{"formula": "Te", "sg": "P3121", "experiment": "band gap 0.33 eV (0 K, direct)", "xc": "DFT (r2SCAN)", "computed max. energy gap near EF [eV]": 0.461, "computed HOMO-LUMO energy gap ΔEHL [eV]": 0.461}
{"formula": "CaPbMo2O8", "sg": "I-4", "case": "neutral interstitial copper atom (Cu(i)), 24 atoms per supercell", "xc": "RPBE", "computed max. energy gap near EF [eV]": 1.410, "computed HOMO-LUMO energy gap ΔEHL [eV]": 0.000}
{"formula": "InGa3SeS3", "sg": "P3m1", "xc": "PBE+D3", "computed max. energy gap near EF [eV]": 1.082, "computed HOMO-LUMO energy gap ΔEHL [eV]": 1.082}
{"formula": "beta-InGaO3", "experiment": "band gap 3.3 eV (β-Ga2O3 type, approximate)", "xc": "DFT (PBE)", "computed max. energy gap near EF [eV]": 1.456, "computed HOMO-LUMO energy gap ΔEHL [eV]": 1.456}
{"formula": "RbCaF3", "sg": "Pm-3m", "experiment": "band gap 10.9 eV", "xc": "hybrid DFT (HSE06)", "computed max. energy gap near EF [eV]": 8.691, "computed HOMO-LUMO energy gap ΔEHL [eV]": 8.691}
{"formula": "wurtzite CdO", "case": "neutral cadmium-site vacancy (VCd), 36-atom supercell at -1% (0001) epitaxial strain", "experiment": "undoped CdO (Fm-3m): optical gap 2.2 eV", "xc": "PBEsol0", "computed max. energy gap near EF [eV]": 1.415, "computed HOMO-LUMO energy gap ΔEHL [eV]": 1.415, "total magnetic moment per cell [Bohr magnetons]": 2, "largest local magnetic moment (spin contribution) [Bohr magnetons]": 0.391}
{"formula": "InTe", "sg": "P63/mmc", "case": "substitutional arsenic impurity at the tellurium site (AsTe), site fraction 1/16", "experiment": "InTe (P63/mmc): band gap 2.1 eV (film, 1 layer, scanning tunnelling spectroscopy)", "xc": "HSEsol", "remark": "doubtful", "computed max. energy gap near EF [eV]": 0.601, "total magnetic moment per cell [Bohr magnetons]": 0.500, "largest local magnetic moment (spin contribution) [Bohr magnetons]": 0.098}
{"formula": "GaP", "sg": "R-3m", "case": "(0001) biaxial strain, ε∥ = +0.75%", "experiment": "unstrained GaP (zincblende, F-43m): band gap 2.25 eV (indirect)", "xc": "SCAN", "computed max. energy gap near EF [eV]": 1.131, "computed HOMO-LUMO energy gap ΔEHL [eV]": 1.131}
{"formula": "Sb2SSeI2", "sg": "Pmc21", "xc": "HSE06@PBE", "computed max. energy gap near EF [eV]": 1.930, "computed HOMO-LUMO energy gap ΔEHL [eV]": 1.930}
{"formula": "CdZn3Sn2O8", "sg": "Imm2", "case": "neutral Sn interstitial, 28-atom cell", "xc": "HSE06@PBE", "computed max. energy gap near EF [eV]": 1.469, "computed HOMO-LUMO energy gap ΔEHL [eV]": 1.469}
{"formula": "HfZr3O8", "sg": "Amm2", "case": "neutral hafnium-on-zirconium antisite (HfZr) (site 1 of 2), 24 atoms per supercell", "xc": "HSE06@PBE", "computed max. energy gap near EF [eV]": 6.211, "computed HOMO-LUMO energy gap ΔEHL [eV]": 6.211}
{"formula": "PtSSe", "case": "2D form", "xc": "PW91", "computed max. energy gap near EF [eV]": 1.585, "computed HOMO-LUMO energy gap ΔEHL [eV]": 1.585}
{"formula": "Sc2Zn2InGaO8", "sg": "Cm", "xc": "DFT (r2SCAN)", "computed max. energy gap near EF [eV]": 2.301, "computed HOMO-LUMO energy gap ΔEHL [eV]": 2.301}
{"formula": "Lu2NbVO8", "sg": "I-4", "case": "Eu substituting for Lu (site 2 of 2), 1 in 4", "xc": "hybrid DFT (HSE06)", "remark": "doubtful", "computed max. energy gap near EF [eV]": 3.505}
{"formula": "Al2PAs", "sg": "P3m1", "case": "neutral phosphorus-on-aluminum antisite (PAl) (site 3 of 6), 48 atoms per supercell", "xc": "hybrid DFT (HSE06)", "computed max. energy gap near EF [eV]": 0.442, "computed HOMO-LUMO energy gap ΔEHL [eV]": 0.442}
{"formula": "InGa3S4", "sg": "P3m1", "xc": "HSE06+D3(BJ)", "computed max. energy gap near EF [eV]": 2.168, "computed HOMO-LUMO energy gap ΔEHL [eV]": 2.168}